compound; space group; functional; volume [Å³/atom]; measured
Li2Pd2Ge; R-3m; r2SCAN; 13.8; -
cadmium orthosilicate (Cd2SiO4); Pnma; HSE06; 13.1; -
WCoB; Pnma; r2SCAN; 10.1; volume = 10.20 Å³/atom (diffraction)
SnAsN3; P2_1; r2SCAN; 15.2; -
Na5Co3F12; P-1; r2SCAN+U; 11.9; -
germanium dioxide (GeO2); P-31m; r2SCAN+U; 9.1; GeO2 (P42/mnm): volume = 9.22 Å³/atom (diffraction)
BaCdGeTe4; Ama2; r2SCAN+rVV10; 36.5; -
Te2SeO7; Pmn2_1; HSE06+D3; 15.0; -
barium nitridoborate (Ba3B2N4); P2_12_12_1; HSE06; 19.3; volume = 19.25 Å³/atom (diffraction)
Dy3Sc2S7; C2/m; r2SCAN; 21.1; -
takedaite (calcium orthoborate); -; r2SCAN0; 11.4; volume = 11.60 Å³/atom (diffraction)
MnIn2F6; P-1; r2SCAN+rVV10; 13.5; -